First-principles data

| crystal | symmetry | case | method | remark | result | experiment |
|---|---|---|---|---|---|---|
| Ge4SSeTe2 | C2/m | - | SevenNet-0 (machine-learned potential) | - | bulk modulus 60 GPa | - |
| CrF<sub>6</sub>K | No. 148 | up-up-down spin configuration | SOGGA | - | magnetic moment 0.04 μB per atom | - |
| FeTaTe<sub>2</sub> | No. 156 | up-up-down spin configuration | HSE06+D3(BJ) | - | magnetic moment 0.15 μB per atom | - |
| C15b MgNi<sub>4</sub>Y | - | - | DFT-PBEsol | - | volume 13.7 Å³ per atom | - |
| Ge<sub>2</sub>MnNiSr | No. 119 | - | GAM | - | density of states within about 0.2 eV of the Fermi level 0.519 states/eV per atom; spin polarisation near the Fermi level 17.78 %; largest spin moment on one atom 3.689 μB | - |
| Ag3Ni3Al | R3m | on the lattice of Ag3Cu3Al | DFT-PBEsol | - | magnetic moment 0.04 μB per atom | - |
| As<sub>8</sub>BGa<sub>4</sub>In<sub>3</sub> | No. 156 | - | PET-OMAD-S (machine-learned potential) | - | elastic constant C44 26.92 GPa; Poisson's ratio (Hill average) 0.289; Vickers hardness (empirical estimate) 4.615 GPa; longitudinal speed of sound in a polycrystal 4.361 km/s; transverse speed of sound in a polycrystal 2.374 km/s; elastic Debye temperature 274.9 K | - |
| Br<sub>3</sub>HgNa | No. 221 | - | DFT (r2SCAN) | - | volume 34.0 Å³ per atom | - |
| gamma-glycine (C<sub>2</sub>H<sub>5</sub>NO<sub>2</sub>) | No. 144 | pressure: 1 GPa | rVV10 | - | volume 7.5 Å³ per atom | C2H5NO2 (P32) at ambient pressure: volume = 7.79 Å³/atom (173 K, diffraction) |
| rock-salt GaTe | - | uniaxial strain ∥ [110]: +0.5% | DFT-PBEsol | - | volume 24.3 Å³ per atom | unstrained GaTe (C2/m): volume = 29.94 Å³/atom (diffraction) |
| Ta3Co3Cu4 | P3m1 | - | EAM (force field) | without LO-TO splitting | highest zone-center phonon 286 cm⁻¹ | - |
| ZrMo2Se2Te4 | P3m1 | - | r²SCAN+rVV10 | - | formation energy -0.66 eV per atom | - |
| CsCl-type BiTh | - | - | hybrid DFT (HSE06) | - | bulk modulus 81 GPa | - |
| In<sub>3</sub>Se<sub>4</sub> | No. 166 | - | rVV10 | - | density of states within about 0.2 eV of the Fermi level 0.188 states/eV per atom; shear modulus (Hill average) 18.04 GPa; Young's modulus (Hill average) 47.07 GPa; elastic constant C11 83.66 GPa; elastic constant C12 34.18 GPa; elastic constant C13 23.62 GPa | - |
| CrPt5 | P4/mmm | -0.5% biaxial strain in the (001) plane | PET-OMat-S (machine-learned potential) | - | volume 14.9 Å³ per atom | - |
| MgGaSiN3 | Cc | - | DFT (r2SCAN) | - | onset of strong absorption (10 per μm) 5.402 eV; reflectance at 589 nm 13.27 %; refractive index at 589 nm 2.146; extinction coefficient at 589 nm 0.000; refractive index at 193 nm 2.857; extinction coefficient at 193 nm 0.740 | - |
| Cu<sub>7</sub>V | No. 225 | - | hybrid DFT (HSE06) | - | density of states within about 0.2 eV of the Fermi level 0.324 states/eV per atom; spin polarisation near the Fermi level -8.26 %; shear modulus (Hill average) 44.82 GPa; Young's modulus (Hill average) 119.4 GPa; elastic constant C11 147.4 GPa; elastic constant C12 104.6 GPa | - |
| PdSBr | C2/m | +3% biaxial strain in the (001) plane, other dimensions held | evGW@r²SCAN | - | theoretical band gap 1.99 eV | - |
| C10H4O2Se4 | P-1 | - | HSE06+D3 | - | theoretical band gap 1.55 eV | - |
| I<sub>3</sub>N<sub>3</sub>W<sub>2</sub> | No. 6 | - | rVV10 | - | formation energy -0.24 eV per atom | - |
| Ge<sub>6</sub>Ir<sub>4</sub>Mn | No. 121 | - | vdW-DF-cx | not the ground state | density of states within about 0.4 eV of the Fermi level 0.270 states/eV per atom; spin polarisation near the Fermi level -23.98 %; largest spin moment on one atom 4.112 μB | - |
| Ru2Al3Ga | C2 | - | DFT (r2SCAN) | - | volume 13.8 Å³ per atom | - |
| Cu<sub>2</sub>HgIn<sub>2</sub>Se<sub>5</sub> | No. 8 | - | DFT (r2SCAN) | - | volume 25.5 Å³ per atom | - |
| C<sub>3</sub>NVZr<sub>3</sub> | No. 160 | - | PET-MAD-S 1.6 (machine-learned potential) | - | volume 11.8 Å³ per atom | - |